GW (G0W0@PBEsol) predicts that GeSi5 [P3m1] has a calculated bandgap energy of 0.79 eV.
MACE-MPA-0 (machine-learned potential) predicts that Fe4Mn [C2/m] (+3.6% equibiaxial strain in (001)) has a mean atomic volume of 12.2 Å³/atom.
PBEsol predicts that BaMgOSb2Sr2 [I4mm] has an effective mass of electrons of 0.12 mₑ.
GLLB-SC gives C2ClNO [P-1] (remark: doubtful) an effective mass of electrons of 5.59 mₑ.
rSCAN predicts that ordered Si0.5Ge0.5 [P4322] (remark: doubtful: it includes the strain energy of another functional's geometry) has a heat of formation of 0.01 eV/atom.
LDA predicts that AsTe2 [R-3m] has a near-Fermi-level density of states (DOS, window half-width ≈ 0.2 eV) of 0.765 states/eV per atom.
SevenNet-l3i5 (machine-learned potential) predicts that AgCoTa2 [Pmm2] has a mean atomic volume of 16.1 Å³/atom.
PBEsol predicts that C3Ge4PbSi6 [Cm] has a mean atomic volume of 16.4 Å³/atom.
r2SCAN gives Chevrel-phase NpMo6Se8 [R-3] (+1% biaxial strain in the (0001) plane) a magnetic moment per atom of 0.26 Bohr magnetons per atom.
r2SCAN gives CoCs5O2Se [P4/mmm] a Voigt–Reuss–Hill shear modulus of 8.31 GPa, an E_Hill of 22.02 GPa, an elastic constant C11 of 36.43 GPa, an elastic constant C12 of 8.52 GPa, an elastic constant C13 of 14.71 GPa and an elastic constant C33 of 41.09 GPa.
MACE-MPA-0 (machine-learned potential) gives AsSc4SeTe2 [I4/mmm] an elastic constant C44 of 21.84 GPa, a Poisson's ratio (Voigt–Reuss–Hill average) of 0.276, a longitudinal sound speed in the polycrystalline material of 4.611 km/s, a polycrystalline transverse sound velocity of 2.565 km/s and a θD from elastic constants of 297.6 K.
MACE-MPA-0 (machine-learned potential) gives MgIr8 [I4/mmm] a Voigt–Reuss–Hill shear modulus of 171.7 GPa, an E_Hill of 441.1 GPa, an elastic constant C11 of 571.2 GPa, an elastic constant C12 of 192.1 GPa, an elastic constant C13 of 250.6 GPa and an elastic constant C33 of 536.2 GPa.
MACE-MPA-0+D3(BJ) (machine-learned potential) predicts that CaCe2O4 [Fd-3m] has a bulk modulus K of 97 GPa.
r2SCAN gives orthorhombic InS a calculated bandgap energy of 1.76 eV. Experiment gives it a band gap of 2.11 eV (orthorhombic, single crystal, 10 K, optical absorption).
GFN1-xTB (tight binding) gives ZrSe3 [Cmcm] (at 2 GPa) a mean atomic volume of 20.7 Å³/atom. In experiments on ZrSe3 (P21/m) at ambient pressure, the volume is 23.89 Å³/atom (diffraction).
PET-MAD-S 1.6 (machine-learned potential) predicts that TaW4MoC6 [P3m1] has an elastic constant C44 of 28.52 GPa, a Poisson's ratio (Voigt–Reuss–Hill average) of 0.422, a longitudinal sound speed in the polycrystalline material of 5.110 km/s, a polycrystalline transverse sound velocity of 1.872 km/s and a θD from elastic constants of 269.3 K.